{"compound": "Pt4SSe7", "system": "sheet", "method": "HSE06", "calculated largest Eg near the Fermi energy [eV]": 2.050, "calculated HOMO-LUMO gap [eV]": 2.050}
{"compound": "Bi2In2Eu", "space_group": "P-3m1, No. 164", "system": "(10-10) surface plane, 13.9-Å-thick slab", "method": "r2SCAN", "magnetization M [Bohr magnetons per atom]": 1.4}
{"compound": "Ge4SSe3", "space_group": "Pm", "method": "rev-vdW-DF2", "K0 [GPa]": 29}
{"compound": "Pb2TeSe", "space_group": "P4/mmm, No. 123", "method": "GW (G₀W₀@PBE)", "calculated band gap Eg [eV]": 0.5, "lab value": "PbSe0.5Te0.5 (alloy, Fm-3m): band gap 0.3 eV (300 K, optical gap)"}
{"compound": "cesium oxide", "space_group": "R-3m, No. 166", "system": "(11-20) surface plane, 4.3-Å-thick slab", "method": "PBE+D3(BJ)", "EA [eV]": 1.4, "lab value": "Cs2O (R-3m): electron affinity 0.6 eV"}
{"compound": "wurtzite aluminum phosphide", "space_group": "P63mc, No. 186", "system": "(11-20) surface plane, 17.4-Å-thick slab", "method": "r2SCAN", "E_surf [J/m^2]": 0.9}
{"compound": "MoWS2Te2", "system": "nanosheet, +2.4% in-plane biaxial strain", "method": "r2SCAN", "VBM depth below vacuum [eV]": 5.3}
{"compound": "InBPAs", "space_group": "P3m1, No. 156", "system": "(11-20) surface plane, 7.4-Å-thick slab", "method": "revPBE", "remark": "doubtful: it includes the strain energy of another functional's geometry", "E_surf [J/m^2]": 0.1}
{"compound": "SnGe", "space_group": "P63mc, No. 186", "method": "SevenNet-0 (machine-learned potential)", "atomic volume [Å^3/atom]": 30}
{"compound": "ScInN2", "space_group": "Pmmn", "system": "(010) surface, 6.9 Å film", "method": "PBE", "VBM depth below vacuum [eV]": 4.2}
{"compound": "MoW", "system": "(010) slab, ~9 Å thick ({110} of the parent cubic lattice), outermost Mo replaced by Nb", "method": "LDA", "work function Φ [eV]": 4.9}
{"compound": "Si2N2O", "space_group": "Cmc21", "system": "(010) surface, 5.5 Å film", "method": "HSE06@PBE", "VBM depth below vacuum [eV]": 7.3}